With PET-OMAD-S (machine-learned potential), we obtain for TaNbW2 in C2/m (C2/m order with 67% unlike pairs) a volume of 16.6 Å³/atom.
With PET-OMat-S (machine-learned potential), we obtain for ordered Ge<sub>0.25</sub>Si<sub>0.75</sub> in R3m a volume of 21.1 Å³/atom.
Calculations on ordered AlP<sub>0.25</sub>As<sub>0.75</sub> in Pmm2 (+1% biaxial strain in the (001) plane) with PBEsol+D3(BJ) yield a hole mass (harmonic mean over directions) of 0.273 m_e, an energy relative to the unstrained cell of 1.482 meV/atom and a mean in-plane stress, positive in tension of 1.098 GPa.
Calculations on CuAu-ordered Ga<sub>0.5</sub>In<sub>0.5</sub>Sb with PBE (remark: without LO-TO splitting) yield a highest zone-center phonon frequency of 188 cm-1.
Calculations on HgMg<sub>2</sub>STe<sub>2</sub> in P3m1 with PET-OMat-S (machine-learned potential) yield an elastic constant C44 of 13.51 GPa, a Poisson's ratio (Hill average) of 0.334, a longitudinal speed of sound in a polycrystal of 3.481 km/s, a transverse speed of sound in a polycrystal of 1.737 km/s and an elastic Debye temperature of 184.3 K.
With LDA, we obtain for ordered SnS<sub>1.75</sub>Se<sub>0.25</sub> in P3m1 (+2.4% biaxial strain in the (0001) plane) a calculated smallest direct gap of 0.721 eV.
When AlN (P63mc) is measured, the volume is 10.43 Å³/atom (diffraction). With PET-OMat-S (machine-learned potential), we obtain for AlN a volume of 10.6 Å³/atom.
With PBEsol, we obtain for KYCuO<sub>3</sub> in Imm2 a volume of 13.1 Å³/atom.
Calculations on ordered MoSe<sub>1.5</sub>Te<sub>0.5</sub> in P-3m1 with r²SCAN (remark: doubtful: it includes the strain energy of another functional's geometry) yield a formation energy of -0.59 eV/atom.
Calculations on a sheet of InGaSe2 (+0.8% uniaxial strain in its plane, at right angles to a shortest lattice vector) with PET-OMat-S (machine-learned potential) yield an energy relative to the unstrained cell of 0.341 meV/atom and a uniaxial stress, positive in tension of 0.398 N/m.
Calculations on Ga3Al5As8 in P3m1 (+2.4% biaxial strain in the (11-20) plane) with PBE yield a volume of 24.6 Å³/atom.
Calculations on TiNbV<sub>2</sub>N<sub>4</sub> in P3m1 with PET-OMat-S (machine-learned potential) yield a bulk modulus of 236 GPa.
With PBE, we obtain for MnFeNi<sub>6</sub> in P4/mmm (+1.2% uniaxial strain along [001]) a mean transverse strain of -0.418 %.
Calculations on SrCaCo<sub>2</sub>O<sub>5</sub> in Pmmm (-2.4% biaxial strain in the (001) plane, other dimensions held) with PBEsol yield a mean distance to the nearest neighbour of 1.954 Å, a shortest distance from O to its first shell of neighbours of 1.748 Å and a longest distance from O to its first shell of neighbours of 1.969 Å.
With PBE, we obtain for GeZn<sub>2</sub>PSb in P4mm (at 3 GPa) a volume of 21.2 Å³/atom.
As measured, Co (P63/mmc) has a plasma energy of 3.97 eV (Drude fit by eye to infrared optical constants) and a product of resistivity and mean free path of 12.2 10⁻¹⁶ Ω m² (film, by Fuchs' model, Fuchs-Sondheimer fit of resistivity against thickness). Calculations on Co in Fm-3m (no spin) with PBE yield a density of states within about 0.4 eV of the Fermi level of 2.297 states/eV per atom, a Drude plasma energy (mean over directions) of 7.903 eV, a resistivity times mean free path, ρλ (mean over directions) of 2.795 10⁻¹⁶ Ω m² and an energy relative to the ferromagnetic start of 177.8 meV per Co atom.
With PBEsol, we obtain for Hf1 O6 Ru1 Sr2 in I4/m, No. 87 ((001) in-plane biaxial strain of +1%) a net magnetic moment of 0.20 μB/atom.
With PBE, we obtain for TiSiO<sub>4</sub> in P6<sub>3</sub>mc (remark: doubtful: it includes the strain energy of another functional's geometry) a formation energy of -2.93 eV/atom.
Calculations on CdZnSe2 in P3m1 (+1% biaxial strain in the (0001) plane) with PBEsol (remark: without LO-TO splitting) yield a highest zone-center phonon frequency of 209 cm-1.
Calculations on ordered Ga<sub>1.5</sub>Al<sub>1.5</sub>As<sub>1.5</sub>Sb<sub>0.5</sub>Bi in Cm with PBE+D3(BJ) (remark: doubtful: it includes the strain energy of another functional's geometry) yield a formation energy of -0.12 eV/atom.
With MACE-MPA-0 (machine-learned potential), we obtain for anti-Ruddlesden–Popper Ca<sub>4</sub>As<sub>2</sub>O (-1% uniaxial strain along [001]) a lowest optical phonon at the zone centre (negative if imaginary) of 85.96 cm⁻¹.
With LDA (VWN), we obtain for Na4Br3Cl in Pm-3m a mean electron effective mass of 0.32 m_e.
Calculations on Ga2Al3As5 in C2 with PET-OMat-S (machine-learned potential) yield a volume of 23.6 Å³/atom.
Calculations on InAlPAs in Pmm2 with PET-OMat-S (machine-learned potential) (remark: without LO-TO splitting) yield a highest zone-center phonon frequency of 384 cm-1.
In experiments on Hg3PO4Cl (P213), a = 8.291 Å (diffraction). With PBEsol, we obtain for Hg<sub>3</sub>PO<sub>4</sub>Cl in P2<sub>1</sub>3 a lattice constant a of 8.341 Å, a density of 8.382 g/cm³ and a mean distance to the nearest neighbour of 1.916 Å.
Calculations on Fe<sub>5</sub>Pt<sub>3</sub> in Im-3m (on the lattice of Fe5Co3) with revTPSS yield a density of states within about 0.2 eV of the Fermi level of 1.150 states/eV per atom, a spin polarisation near the Fermi level of -71.47 % and a largest spin moment on one atom of 2.704 μB.
With MACE-MPA-0 (machine-learned potential), we obtain for Ta<sub>4</sub>AlTe<sub>4</sub>Se<sub>4</sub> in F-43m a longitudinal speed of sound in a polycrystal of 3.583 km/s, a transverse speed of sound in a polycrystal of 1.893 km/s and an elastic Debye temperature of 213.4 K.
When WS2 (single-layer 2H, P63/mmc) is measured, the hole mass is 0.45 m_e (monolayer, doped, 85 K, ARPES). With r2SCAN+rVV10, we obtain for 2H-WS<sub>2</sub> in P6<sub>3</sub>/mmc (+3% biaxial strain in the (0001) plane, other dimensions held) a hole mass (harmonic mean over directions) of 0.592 m_e, an energy relative to the unstrained cell of 30.27 meV/atom and a mean in-plane stress, positive in tension of 8.416 GPa.
With LDA, we obtain for Mn<sub>2</sub>SnTiO<sub>6</sub> in R3 a mean electron effective mass of 1.44 m_e.
Calculations on Ge<sub>4</sub>Si<sub>5</sub>C<sub>3</sub> in P3m1 with PBE+D3(BJ) (remark: doubtful) yield a density of states within about 0.4 eV of the Fermi level of 0.152 states/eV per atom.
Calculations on ScAgO<sub>3</sub> in Pm-3m with LAK (remark: doubtful: it includes the strain energy of another functional's geometry) yield a formation energy of -0.91 eV/atom.
Calculations on ordered Zr<sub>0.25</sub>Hf<sub>0.75</sub>O<sub>2</sub> in Cmmm with B3LYP yield a calculated smallest direct gap of 5.671 eV.